Within r2SCAN, TbY3S6 (P2_1/m, #11) is found to have a mean atomic volume of 23.3 Å3/atom.

NbNiRhCu (I-4m2, #119) was studied in r2SCAN, where its intensity reflection coefficient at 450 nm equals 54 %, its intensity reflection coefficient at 550 nm equals 58 %, its intensity reflection coefficient at 633 nm equals 58 % and its intensity reflection coefficient at 650 nm equals 58 %.

Within r2SCAN, Pd2Pt5Cu (I4/mmm, #139) is found to have an optical absorption per unit volume of a small spherical particle in water between 400 and 700 nm of 13 μm²/μm³ and an optical absorption per unit volume of a small spherical particle in water between 700 and 1350 nm of 2.2 μm²/μm³.

Cu3As (P-3m1) was studied in r2SCAN, where its mean atomic volume equals 13.8 Å3/atom. Measurements on Cu3As (P-3c1) find a volume of 13.48 Å³/atom (diffraction).

Ca2NbN3 (C2/c, #15) was studied in r2SCAN, where its effective mass of electrons equals 0.49 m₀.

Within r2SCAN, Ba5SrZn6 (Cmmm, #65) is found to have a product of resistivity and electron mean free path along the least favourable axis of 20.2 ×10⁻¹⁶ Ω m².

Na2BaPbO4 (I-42m, #121) was studied in r2SCAN, where its hole effective mass m_h* in the (001) plane equals 5.2 m₀ and its m_h* (∥ c) equals 1.7 m₀.

Within HSE06, LiRhF6 (R-3, #148) is found to have a calculated E_g of 1.95 eV.

Within r2SCAN, Pd4Pt4Sn (I4/mmm, #139) is found to have a principal EFG component V_zz at the Pd site of -2.80 ×10²¹ V/m², a (V_xx − V_yy)/V_zz at the Pd site of 0.50, a magnitude of the Pd quadrupole coupling constant of 44.6 MHz, a Pd NQR frequency ν_NQR (highest line) of 12.8 MHz, a principal EFG component V_zz at the Sn site of 2.32 ×10²¹ V/m² and a (V_xx − V_yy)/V_zz at the Sn site of 0.00.

Within r2SCAN+rVV10, Ba2As2S5 (Pca2_1, #29) is found to have a mean Bader charge on barium atoms of 1.51 e, a mean Bader charge on arsenic atoms of 0.81 e and a mean Bader charge on sulfur atoms of -0.93 e.

CaY2GaO (P4/mmm, #123) was studied in r2SCAN, where its Im ε_inter at ħω = 3 eV equals 9.4 and its Im ε_inter at ħω = 5 eV equals 7.2.

C11H11Br2N2Sb (P2_1/m, #11) was studied in r2SCAN+rVV10, where its effective mass of electrons equals 2.30 m₀.